DFT results

When Mg2Cd (#63) is calculated with r2SCAN meta-GGA, the computed E_gap is 0.00 eV.
We ran HSE06 hybrid DFT on antimony selenobromide (#216) and found that its computed E_gap is 1.84 eV. In the lab, SbSeBr (Pnma) shows a band gap of 1.92 eV (single crystal, photoconductivity spectrum).
We ran r2SCAN+rVV10 on RbTaOCl4 (#5) and found that its computed E_gap is 3.33 eV.
When thallium(I) sulfide (#157) is calculated with HSE06 hybrid DFT, the computed E_gap is 1.35 eV. In the lab, Tl2S (R-3) shows a band gap of 1.0 eV (approximate).
When ZnIn2Se4 (P3m1) is calculated with HSE06+D3, the computed E_gap is 0.83 eV. Measurements on ZnIn2Se4 (I-4) find a band gap of 1.82 eV.
We ran HSE06 hybrid DFT on PbSnOF2 (#12) and found that its computed E_gap is 3.05 eV.
We ran GW (G0W0 from r2SCAN) on orthorhombic calcium zirconate (#62) and found that its computed E_gap is 6.27 eV.
We ran r2SCAN+rVV10 on cesium borohydride (#137) and found that its computed E_gap is 5.96 eV.
When CsK4Bi2 (#166) is calculated with HSE06 hybrid DFT, the computed E_gap is 0.23 eV.
We ran HSE06 hybrid DFT on Li2SiF6 (P-31m) and found that its computed E_gap is 11.21 eV.
When monoclinic potassium hexabromotellurate is calculated with DD-r2SCANH with spin-orbit coupling, the computed E_gap is 3.38 eV. In the lab, it shows an optical gap of 2.17 eV (optical).
When CsSb5Te8 (C2/m) is calculated with HSE06 hybrid DFT, the computed E_gap is 0.61 eV.
When LiBiOTe (#156) is calculated with HSE06 hybrid DFT, the computed E_gap is 1.21 eV.
We ran DD-r2SCANH with spin-orbit coupling on Cs3Nb(O2)4 (I-42m) and found that its computed E_gap is 6.79 eV.
We ran r2SCAN+rVV10 on Ag3AsS4 (Pmn21) and found that its computed E_gap is 0.96 eV.
We ran HSE06 hybrid DFT on Ir2Ga2Ge (Pbcn) and found that its computed E_gap is 0.00 eV.
When RbAlTe2 (#122) is calculated with r2SCAN meta-GGA, the computed E_gap is 2.68 eV.
We ran an optimally tuned hybrid with spin-orbit coupling on Tl3OBr (#194) and found that its computed E_gap is 1.68 eV.
We ran HSE06 hybrid DFT on ferroelectric cesium dihydrogen phosphate and found that its computed E_gap is 7.07 eV.
We ran G0W0 with spin-orbit coupling on CsSb3O4I2 (#1) and found that its computed E_gap is 3.50 eV.
When K4Li3Be3(BF4)F12 (#218) is calculated with HSE06 hybrid DFT, the computed E_gap is 9.12 eV.
When Tl2PbMo2O8 (R-3m) is calculated with HSE06 hybrid DFT, the computed E_gap is 4.34 eV.
We ran HSE06+D3 on GaSeBr (#62) and found that its computed E_gap is 3.24 eV.
We ran HSE06 hybrid DFT on Rb2MgSnO4 (P2/m) and found that its computed E_gap is 4.03 eV.
When Na2HfF6 (P-3m1) is calculated with HSE06 hybrid DFT, the computed E_gap is 8.63 eV.
When Th2(CN2)N2 (#164) is calculated with r2SCAN meta-GGA, the computed E_gap is 2.44 eV.
We ran HSE06 hybrid DFT on AsSeI (#156) and found that its computed E_gap is 1.72 eV.
When TaNbB2O8 (#119) is calculated with HSE06 hybrid DFT, the computed E_gap is 4.56 eV.
When gamma-copper(I) chloride is calculated with DD-r2SCANH with spin-orbit coupling, the computed E_gap is 3.07 eV. Measurements on it find a band gap of 3.4 eV.
When RaPdTl (#189) is calculated with r2SCAN meta-GGA, the computed E_gap is 0.00 eV.
When SbSeI (C2/m) is calculated with HSE06 hybrid DFT, the computed E_gap is 1.63 eV. Experimentally, SbSeI (Pnma) has a band gap of 1.66 eV (indirect).
When YOBr3 (#36) is calculated with HSE06 hybrid DFT, the computed E_gap is 2.31 eV.